## Hf2TaC3 (C2/m), C2/m order with 44% unlike pairs
r²SCAN results
volume: 11.9 Å³ per atom

## BiS₂Sb₃Te₄ (R3m, no. 160), under biaxial strain of -2.4% in the (001) plane
PET-OMat-S+D3(BJ) (machine-learned potential) results
volume: 29.2 Å³ per atom

## Cd6ZnS7 (I-4m2), -2% biaxial strain in the (110) plane
Stillinger-Weber (force field) results
volume: 23.4 Å³ per atom

## CN₅Ti₆ (C2/m, no. 12)
MACE-MPA-0 (machine-learned potential) results
volume: 9.6 Å³ per atom

## BaSrRu2O6 (Imm2)
SevenNet-0 (machine-learned potential) results
volume: 13.0 Å³ per atom

## C40 Si₂V
r²SCAN results
volume: 12.5 Å³ per atom
lab value: volume 12.82 Å³/atom (diffraction)

## BaO₆SrTi₂ (P4/mmm, no. 123)
GGA-PBEsol results
volume: 12.2 Å³ per atom

## BGaN₂ (Pmm2, no. 25), at a pressure of 3 GPa
LDA results
volume: 10.2 Å³ per atom

## Cl₂Cu₂P₂Sn (Fmm2, no. 42), uniaxial strain ε = +2.4% along [001]
PBE+D3(BJ) results
volume: 20.9 Å³ per atom

## C₂N₂Nb₃Ta (Cm, no. 8), uniaxial strain ε = -1% along [010]
PET-OMat-S (machine-learned potential) results
volume: 13.0 Å³ per atom

## HfN₃Ti₂ (I4/mmm, no. 139)
GGA-PBE results
volume: 10.4 Å³ per atom

## NO₂SrTa (Pmm2, no. 25)
MACE-MPA-0 (machine-learned potential) results
remark: doubtful
volume: 13.5 Å³ per atom